{"formula": "NbMoSe4", "sg": "No. 187", "case": "neutral molybdenum antisite on the selenium site (Mo_Se) (next to 3 Mo), cell size N_atoms = 24", "xc": "GFN1-xTB (tight binding)", "remark": "doubtful: it relaxed to a cell whose proportions differ from the given one's by over 8%", "electronic DOS in a window of about ±0.4 eV centered on the Fermi energy [states/eV per atom]": 0.737}
{"formula": "Bi4PO4Cl", "sg": "C2/m", "xc": "PBE", "remark": "doubtful: it includes the strain energy of another functional's geometry", "E_form [eV/atom]": -0.92}
{"formula": "LiCo2", "sg": "No. 194", "case": "palladium atom occupying a cobalt lattice site (Pd_Co) (site 1 of 2), substituted fraction x = 1/24", "xc": "PBEsol", "electronic DOS in a window of about ±0.4 eV centered on the Fermi energy [states/eV per atom]": 0.999, "spin polarization near the Fermi level [%]": -54.75, "total spin moment ms of the cell [Bohr magnetons]": 34.13, "maximum local spin moment [Bohr magnetons]": 1.642}
{"formula": "SnO", "sg": "No. 31", "case": "two-dimensional structure, layer count 2", "xc": "LDA", "electron affinity (EA) [eV]": 3.49, "measured": "SnO (P4/nmm): electron affinity = 3.8 eV (printed film about 4 nm thick, UPS)"}
{"formula": "Ti4CN", "sg": "No. 65", "case": "(1 0 0) surface, thickness t = 10.6 Å", "xc": "PBE", "work function [eV]": 3.61}
{"formula": "Cd4Se3S", "sg": "No. 215", "xc": "PBEsol", "theoretical width of the largest electronic gap close to EF [eV]": 0.579, "theoretical HOMO-LUMO gap [eV]": 0.579}
{"formula": "B1 ScS", "case": "(1 1 0) surface, thickness t = 3.6 Å", "xc": "BLYP", "electronic DOS in a window of about ±0.2 eV centered on the Fermi energy [states/eV per atom]": 1.064}
{"formula": "L10 NiFe", "sg": "P4/mmm", "case": "(110) surface, 7.0 Å film", "xc": "LDA", "net spin moment [Bohr magnetons per atom]": 1.64}
{"formula": "Ga2Al2PSb3", "sg": "No. 160", "case": "neutral phosphorus antisite on the gallium site (P_Ga) (next to 3 P and 1 Sb), 32-atom supercell, elemental reference states", "xc": "PBEsol", "energy of formation [eV]": 1.80}
{"formula": "Sn3S2Se4", "sg": "Cm", "xc": "r2SCAN", "remark": "doubtful: it includes the strain energy of another functional's geometry", "E_form [eV/atom]": -0.44}
{"formula": "WMoN2", "sg": "No. 156", "xc": "PET-MAD-S 1.6 (machine-learned potential)", "bulk elastic modulus [GPa]": 242}
{"formula": "Au2O3", "sg": "Fdd2", "case": "N substituting for O (2-fold site), 8.33% N", "xc": "PBE", "total spin moment ms of the cell [Bohr magnetons]": 1, "maximum local spin moment [Bohr magnetons]": 0.583}
{"formula": "cotunnite-type CaH2", "sg": "No. 62", "xc": "PBE", "unit-cell edge length a [Å]": 5.902, "unit-cell parameter b [Å]": 3.571, "cell parameter along the c axis [Å]": 6.766, "measured": "a = 5.945, b = 3.592, c = 6.805 Å (powder X-ray diffraction, on the paper's own axes)"}
{"formula": "TaNb2Al9", "sg": "No. 71", "xc": "TPSS", "electronic DOS in a window of about ±0.4 eV centered on the Fermi energy [states/eV per atom]": 0.175}
{"formula": "MgO", "sg": "No. 166", "case": "(111) biaxial strain, ε∥ = -2.4%", "xc": "BLYP", "theoretical width of the largest electronic gap close to EF [eV]": 4.963, "theoretical HOMO-LUMO gap [eV]": 4.963, "measured": "unstrained MgO (phase not stated): band gap = 7.8 eV (bulk value, approximate)"}
{"formula": "ReAg2Cl6", "sg": "No. 148", "case": "two-dimensional structure, thickness 1 layer", "xc": "LDA", "net spin moment [Bohr magnetons per atom]": 0.33}
{"formula": "Mo2ReS6", "sg": "No. 8", "xc": "PBE+D3(BJ)", "average layer spacing d_avg [Å]": 5.982}
{"formula": "CdHg2Te3", "case": "film, in (010) orientation,, ~14 Å thick ({110} of the parent cubic lattice), outermost Te replaced by Se", "xc": "HSE06", "ionisation energy [eV]": 5.64}
{"formula": "PbSi3C3Sn", "case": "neutral silicon antisite on the carbon site (Si_C) (site 2 of 3) in a sheet, cell size N_atoms = 32", "xc": "PBE", "remark": "doubtful", "electronic DOS in a window of about ±0.4 eV centered on the Fermi energy [states/eV per atom]": 0.174}
{"formula": "Al2PSb", "sg": "No. 115", "case": "neutral aluminum antisite on the phosphorus site (Al_P), cell size N_atoms = 32", "xc": "PBE", "average outward movement of the atoms coordinating the defect site [Å]": 0.152, "largest displacement of a host atom [Å]": 0.263}
{"formula": "monoclinic CsHSO4", "case": "fluorine atom occupying an oxygen lattice site (F_O) (site 3 of 4), substituted fraction x = 1/16", "xc": "HSE06@PBE", "theoretical width of the largest electronic gap close to EF [eV]": 2.913, "theoretical HOMO-LUMO gap [eV]": 2.817, "total spin moment ms of the cell [Bohr magnetons]": 1, "maximum local spin moment [Bohr magnetons]": 0.233}
{"formula": "GaAlB4N6", "sg": "No. 8", "case": "lead atom occupying an aluminum lattice site (Pb_Al), substituted fraction x = 1/6", "xc": "r2SCAN+rVV10", "total spin moment ms of the cell [Bohr magnetons]": 1, "maximum local spin moment [Bohr magnetons]": 0.217}
{"formula": "NiO", "sg": "No. 166", "xc": "WC", "maximum local spin moment [Bohr magnetons]": 1.323, "measured": "ordered moment = 2 μB (rhombohedral, for Ni, neutron diffraction)"}
{"formula": "Al4Co3Ru", "sg": "No. 229", "xc": "r2SCAN", "bulk elastic modulus [GPa]": 204}
{"formula": "WMo6", "sg": "C2/m", "case": "(110) surface, 8.7 Å film", "xc": "EAM (force field)", "surface energy σ [J/m^2]": 2.43}
{"formula": "Zn3S2Se", "sg": "No. 156", "xc": "GLLB-SC", "theoretical E_gap [eV]": 2.84}
{"formula": "Bi3SbSeTe5", "sg": "No. 8", "case": "two-dimensional structure, layer count 3", "xc": "PBE+D3(BJ)", "hole effective mass (harmonic mean over directions) [m0]": 0.628}
{"formula": "HgSO4", "sg": "No. 31", "case": "(1 0 0) surface, thickness t = 16.4 Å", "xc": "SevenNet-l3i5 (machine-learned potential)", "surface energy σ [J/m^2]": 0.21}
{"formula": "BeCo", "sg": "No. 221", "xc": "WC", "net spin moment [Bohr magnetons per atom]": 0.17}
{"formula": "Ni2GeSi", "sg": "No. 11", "case": "(0 1 0) surface, thickness t = 8.4 Å", "xc": "PBE", "electronic DOS in a window of about ±0.2 eV centered on the Fermi energy [states/eV per atom]": 0.449}
{"formula": "rock-salt ZrN", "sg": "No. 225", "case": "(0 0 1) surface, thickness t = 6.8 Å", "xc": "r2SCAN", "surface energy σ [J/m^2]": 1.56}
{"formula": "CsInTe3", "sg": "No. 14", "case": "(0 1 0) surface, thickness t = 13.3 Å", "xc": "PBEsol", "surface energy σ [J/m^2]": 0.10}